TaHf2C3 in P-3m1, on the lattice of TaNb2C3
functional: DFT-PBEsol
phonon resistivity ρph perpendicular to c at T = 300 K: 13.92 μΩ-cm
phonon-limited resistivity along the c axis at 300 K: 12.16 μΩ-cm
dimensionless electron–phonon coupling λel-ph: 0.392
mean free path le of conduction electrons at 300 K: 9.901 nm

ferroelectric lithium metatantalate
functional: PET-OMAD-S (machine-learned potential)
remark: without LO-TO splitting
highest phonon wavenumber at q = 0 (without LO–TO splitting): 891 cm^-1

rock-salt baria
functional: DFT-PBE
mean atomic volume: 21.9 Å3/atom

AlB2-type molybdenum diboride
functional: DFT-PBE
density of electronic states g(E) within roughly 0.2 eV on either side of the Fermi level: 0.503 states/eV per atom
mean magnitude of the group velocity on the Fermi surface: 6.369 10⁵ m/s

potassium metatantalate (KTaO3) in Pm-3m, uniaxially strained by -3% along [001]
functional: DFT (r2SCAN)
calculated band-gap energy: 2.56 eV
experiment: unstrained KTaO3 (perovskite, Pm-3m): band gap = 3.6 eV

rutile SnO2 in P42/mnm
functional: GW (G0W0@PBE)
calculated band-gap energy: 2.37 eV
experiment: band gap = 3.6 eV (rutile, single crystal)

lanthanum monohydride (LaH) in P63/mmc
functional: LDA (VWN)
density of electronic states g(E) within roughly 0.2 eV on either side of the Fermi level: 0.681 states/eV per atom
mean magnitude of the group velocity on the Fermi surface: 3.310 10⁵ m/s

CdMg in Pmma
functional: DFT-PBEsol
lattice constant a: 4.923 Å
lattice parameter b: 3.205 Å
unit-cell parameter c: 5.187 Å
volumetric mass density: 5.547 g cm⁻³
nearest-neighbor distance averaged over all atoms: 3.017 Å
experiment: a = 5.005, b = 3.227, c = 5.277 Å (diffraction, on the paper's own axes)

zinc silicon nitride (ZnSiN2) in P3m1, -1% (10-10) biaxial strain
functional: hybrid DFT (HSE06)
calculated band-gap energy: 2.06 eV

B32 lithium aluminide
functional: DFT-PBEsol
density of electronic states g(E) within roughly 0.2 eV on either side of the Fermi level: 0.180 states/eV per atom
mean magnitude of the group velocity on the Fermi surface: 5.512 10⁵ m/s
Drude ħω_p (rms average over x, y and z): 3.063 eV
product of resistivity and electron mean free path, averaged over directions: 30.48 10⁻¹⁶ Ω m²

NaCl-type lithium hydride
functional: GLLB-SC
electron effective mass m*: 0.38 m_0

HfTaC in P3m1
functional: DFT (r2SCAN)
in-plane ρ0 × λ (⊥ c): 9.398 10⁻¹⁶ Ω m²
ρ × λ parallel to the c axis: 8.165 10⁻¹⁶ Ω m²

CuKTe in P4/nmm
functional: DFT (LDA)
calculated band-gap energy: 0.63 eV

WTa2N3 in P-6, fixed Ta2NbN3 cell
functional: DFT-PBEsol
density of electronic states g(E) within roughly 0.2 eV on either side of the Fermi level: 0.377 states/eV per atom
Drude ħω_p (rms average over x, y and z): 4.370 eV
basal-plane Drude plasma energy ħω_p: 4.553 eV
bare c-axis plasma frequency ωp,c: 3.978 eV
product of resistivity and electron mean free path, averaged over directions: 12.77 10⁻¹⁶ Ω m²
in-plane ρ0 × λ (⊥ c): 11.52 10⁻¹⁶ Ω m²

B2NP in P-4m2
functional: DFT (r2SCAN)
mean atomic volume: 8.7 Å3/atom

WVC2 in P-3m1
functional: MACE-MPA-0 (machine-learned potential)
elastic stiffness coefficient c44: 215.1 GPa
polycrystalline Poisson's ratio ν (Hill average): 0.288
polycrystalline longitudinal sound velocity: 8.172 km/s
polycrystalline transverse sound velocity: 4.456 km/s
Debye temperature from elastic wave velocities: 685.7 K